{"formula": "Cd3ZnO4", "sg": "#65", "observed": "Cd3ZnO4 (alloy, Fm-3m): optical gap = 2.8 eV", "xc": "v2-sregTM", "calculated energy band gap [eV]": 0.0}
{"formula": "SiSbTe3", "sg": "Cm", "xc": "HSE", "density of states within about 0.4 eV of the Fermi energy [states/eV per atom]": 0.357}
{"formula": "Pr2Zr2O5S2", "sg": "#139", "case": "pressurized to 5 GPa", "xc": "GGA-PBEsol", "maximum site-projected spin moment [μ_B]": 1.888}
{"formula": "C5FeO5", "sg": "C2/c", "case": "at 2 GPa", "observed": "C5FeO5 (C2/c): a = 11.71, b = 6.8, c = 9.28 Å (X-ray diffraction, on the paper's own axes)", "xc": "r²SCAN+D3(BJ)", "cell parameter a [Å]": 11.10, "unit-cell parameter b [Å]": 6.398, "unit-cell parameter c [Å]": 8.706, "volumetric mass density [g/cm3]": 2.223, "average distance from each atom to its closest neighbor [Å]": 1.199, "minimum distance from O to its nearest neighbors [Å]": 1.139}
{"formula": "Nb5Mn3", "sg": "#123", "xc": "r²SCAN", "reflectivity at 589 nm [%]": 64.59, "index of refraction n for 589 nm light": 4.485, "absorption index k at 589 nm": 4.537, "index of refraction n for 193 nm light": 1.055, "absorption index k at 193 nm": 3.056}
{"formula": "Ba3Ga2Ge2", "sg": "Immm", "xc": "GGA-PBEsol", "formation energy from the elements [eV atom⁻¹]": -0.6}
{"formula": "rhombohedral Al4C3", "sg": "R-3m", "case": "+2.4% shear strain between [1-100] and [11-20]", "xc": "r²SCAN", "calculated direct band gap [eV]": 2.317}
{"formula": "ZrHfSe2Te2", "sg": "#10", "case": "+1.5% uniaxial strain parallel to [100]", "xc": "rVV10", "cell volume per atom [Å³ per atom]": 29}
{"formula": "Ba2YInAg2S2Se4", "sg": "#12", "case": "+1.5% uniaxial strain parallel to [100]", "xc": "r²SCAN", "electron effective mass [m₀]": 0.25}
{"formula": "NaSr2Fe2N3", "sg": "#9", "xc": "PET-OMat-S (machine-learned potential)", "minimum optical phonon frequency ω_min at the Γ point (imaginary modes negative) [cm-1]": 81.22}
{"formula": "Ag4CdHgSn2S4Se4", "sg": "P1", "case": "at 1 GPa", "xc": "r²SCAN", "calculated direct band gap [eV]": 0.267}
{"formula": "Bi-I", "observed": "volume = 35.38 Å³/atom (diffraction)", "xc": "PET-OMat-S (machine-learned potential)", "cell volume per atom [Å³ per atom]": 37}
{"formula": "Ti8AgPdZn2", "sg": "#139", "case": "-0.5% uniaxial strain parallel to [001]", "xc": "GGA-PBEsol", "density of states within about 0.4 eV of the Fermi energy [states/eV per atom]": 0.761, "ΔE vs. the undeformed cell [meV/atom]": 0.093, "applied uniaxial stress (σ > 0 for tension) [GPa]": -0.241}
{"formula": "α-Mg2V2O7", "case": "-1% uniaxial strain parallel to [010]", "observed": "unstrained Mg2V2O7 (P21/c): volume = 11.74 Å³/atom (diffraction)", "xc": "HSE", "cell volume per atom [Å³ per atom]": 12}
{"formula": "AuAlS2", "sg": "#84", "xc": "r²SCAN", "cell volume per atom [Å³ per atom]": 27}
{"formula": "B2ClBr5", "sg": "Pm", "xc": "rev-vdW-DF2", "calculated energy band gap [eV]": 3.6}